Computed values

Within r2SCAN+D3(BJ), a 2D sheet of Pt₂SSe₃ [#8] (2-layer stack) is found to have a computed smallest valence-to-conduction band gap at the same k-point of 1.020 eV. EuIrSn₂ [#63] was studied in HSE06, where its net magnetic moment μ equals 1.76 μ_B/atom. Within PET-MAD-S 1.6 (machine-learned potential), the (010) facet of La₂IrPd [#11] (6.5 Å thick film) is found to have a surface energy per unit area of 1.13 J/m^2. The (100) facet of U₂Ru₂Sn [#127] (7.5 Å thick film) was studied in HSE06 (remark: doubtful: it includes the strain energy of another functional's geometry), where its surface energy per unit area equals 1.66 J/m^2. Within r2SCAN, Ba₂Pt₆SnGe [#12] is found to have a lattice constant a of 12.47 Å, a b-axis lattice constant of 5.668 Å and a lattice constant c of 8.536 Å. The (010) surface of Cd2ZnS3 [Pmn21] (12.1 Å film) was studied in HSE03, where its EA equals 3.93 eV. BaPt₄In₆ [#121] was studied in PET-MAD-S 1.6 (machine-learned potential), where its G_VRH equals 44.40 GPa, its E_VRH equals 114.9 GPa, its stiffness matrix element C11 equals 162.6 GPa, its stiffness matrix element C12 equals 43.62 GPa, its stiffness matrix element C13 equals 63.12 GPa and its stiffness matrix element C33 equals 176.9 GPa. Within BEEF-vdW, the (112̄0) facet of Hf₂CSb [#194] (5.1 Å thick film) is found to have an electron work function of 4.14 eV. A 2D sheet of InGeTe₃ [#162] (4-layer stack) was studied in SG4, where its conduction-band effective mass equals 0.07 mₑ. dicobalt boride [#140] was studied in r2SCAN, where its average DOS within approximately ±0.4 eV of the Fermi level equals 0.680 states/eV per atom, its spin polarisation in the vicinity of the Fermi level equals -60.96 % and its largest on-site spin moment equals 1.408 μB. Experiment gives it an ordered moment of 0.8 μB (tetragonal CuAl2-type, for Co). Within r2SCAN+SOC, P substituting for Te (P_{Te}) in Zr₃Te [#123] (1 out of 8) is found to have a substitutional energy of -0.39 eV. The (101) facet of Pd₄NiIn₅ [#123] (12.6 Å thick film) was studied in r2SCAN+rVV10, where its electron work function equals 4.49 eV. The neutral He interstitial (Heᵢ) in MgIn₄Ga₄ [#139] (27-atom supercell) was studied in r2SCAN (remark: doubtful), where its average DOS within approximately ±0.4 eV of the Fermi level equals 0.355 states/eV per atom. The (110) facet of HfRuSb [#216] (13.2 Å thick film) was studied in HSE06, where its electron work function equals 4.00 eV. A (001)-oriented film of Ru₂Co₃ (~13 Å thick ({110} of the parent cubic lattice), outermost Ru replaced by Ir) was studied in vdW-DF-C09, where its electron work function equals 4.78 eV. Within r2SCAN+D3(BJ)-ATM, the (100) facet of AgIn₂AsSe₂ [#119] (8.5 Å thick film) (remark: doubtful: the gap is so narrow that the bands may be crossed or inverted) is found to have a computed electronic band gap of 0.04 eV. Bi₄Te₃SeS₂ [#8] was studied in PET-MAD-S 1.6+D3(BJ) (machine-learned potential), where its formation enthalpy equals -0.41 eV/atom. Within HSE06, BaScIrO₆ [#149] is found to have an average DOS within approximately ±0.2 eV of the Fermi level of 0.303 states/eV per atom, a spin polarisation in the vicinity of the Fermi level of 100 % and a largest on-site spin moment of 0.991 μB. Within optB88-vdW, Pb substituting for In (Pb_{In}) in Pt₈In₂P [#65] (1 out of 6) is found to have an average DOS within approximately ±0.4 eV of the Fermi level of 0.423 states/eV per atom. A neutral Pd monovacancy (V_{Pd}) (site 3 of 4) in Ca₂Pd₉Bi [#123] (24-atom supercell) was studied in HSE06, where its average DOS within approximately ±0.4 eV of the Fermi level equals 0.295 states/eV per atom. MnSnS₄ [#10] was studied in rVV10, where its formation enthalpy equals -0.56 eV/atom. A 2D sheet of HfSeHBr [#160] (number of layers: 1) was studied in rev-vdW-DF2, where its computed electronic band gap equals 2.21 eV. A neutral Y monovacancy (V_{Y}) (site 2 of 3) in Y₅CN₄ [#166] (30 atoms per supercell, pure elements as reference) was studied in PET-OMat-S (machine-learned potential), where its E_form equals 7.39 eV. The (100) facet of NaAgN₂O₄ [#43] (5.8 Å thick film) was studied in HSE06 (remark: doubtful: the cells may differ in a second way, such as a distortion that only some of them made, so their differences needn't come from the stated change), where its E_vac − E_VBM equals 6.91 eV.